Simulation summary

Within PBEsol+DMFT at 600 K with a fixed double counting, paramagnetic, Mn8Ni6Si3 [Pm-3m] (double counting: fixed, kelvin: 600) is found to have a charge gap of the paramagnetic DMFT solution of 0.0 eV, a maximum persistent local magnetic moment along one axis in the paramagnetic state (DMFT) of 3.2 μB and a largest DMFT instantaneous local moment m_inst along the spin quantisation axis of 3.44 μB.
Within r2SCAN+rVV10, tetragonal BaCdSbF [P4/nmm, no. 129] is found to have a V/N of 25.5 Å^3/atom. Experimentally, BaCdSbF (P4/nmm) has a volume of 25.53 Å³/atom (200 K, diffraction).